DFT results

At the HSE level, Ni4InSb (space group C2/m) shows a lowest zone-centre optic mode frequency (negative when imaginary) of -35.28 cm-1.

At the r²SCAN level, Sr2ZnAl6 (space group C2/m) shows a mean atomic volume of 21.6 A^3/atom.

According to HISS, Hf2Ti2Se3S5 (space group P1) has a harmonic average of the effective mass of holes over crystal directions of 0.289 m0.

According to AM05, PdGaSn (space group F-43m) has a calculated bandgap energy of 0.00 eV.

At the r²SCAN level, Ti2VSi3 (space group Amm2) (+0.8% equibiaxial strain in (100)) (remark: without LO-TO splitting) shows a highest phonon wavenumber at q = 0 (without LO–TO splitting) of 413 cm-1.

At the GGA-PBEsol level, W7Ag (space group C2/m) shows a Debye characteristic temperature from elastic data of 337.8 K.

According to DFT-LDA, ZnAl2Se4 (space group P-42m) (uniaxially strained by +1.5% along [110]) has a mean atomic volume of 22.9 A^3/atom. As measured, unstrained ZnAl2Se4 (I-4) has a volume of 23.58 Å³/atom (diffraction).

At the HSE level, Ag3SnF7 (space group Cm) (at a pressure of 8 GPa) shows a calculated bandgap energy of 2.40 eV.